When Al2O6RuV (space group R3) is calculated with r2SCAN+U, the heat of formation is -2.54 eV atom⁻¹. We ran r²SCAN on NTa4 (space group I4/mmm) and found that its heat of formation is -0.58 eV atom⁻¹. We ran r²SCAN on MoB (space group Fm-3m) and found that its heat of formation is -0.25 eV atom⁻¹. As measured, MoB (I41/amd) has a formation enthalpy of -104 kJ/mol (at 298 K). We ran r2SCAN+rVV10 on Mg2CrO3(OH)2 (space group Pbcm) and found that its heat of formation is -2.09 eV atom⁻¹. We ran r²SCAN on HfMo2O6 (space group P21/c) and found that its heat of formation is -2.66 eV atom⁻¹. We ran r²SCAN on OsPaPt3Sb4Sc3 (space group R3m) and found that its heat of formation is -1.04 eV atom⁻¹. We ran r2SCAN+rVV10 on GeIn2PtS5 (space group Cmcm) and found that its heat of formation is -0.56 eV atom⁻¹. We ran r²SCAN on Pb2Po2Ra5Te2 (space group R-3m) and found that its heat of formation is -1.50 eV atom⁻¹. We ran r²SCAN on Ba2Se5V2 (space group P-1) and found that its heat of formation is -1.56 eV atom⁻¹. We ran r²SCAN on NbSrTe5W (space group P1) and found that its heat of formation is -0.72 eV atom⁻¹. When NNbZn (space group Amm2) is calculated with r²SCAN, the heat of formation is -0.73 eV atom⁻¹. When ordered Sn0.25Si0.75 (space group Cmmm) is calculated with r²SCAN, the heat of formation is 0.07 eV atom⁻¹.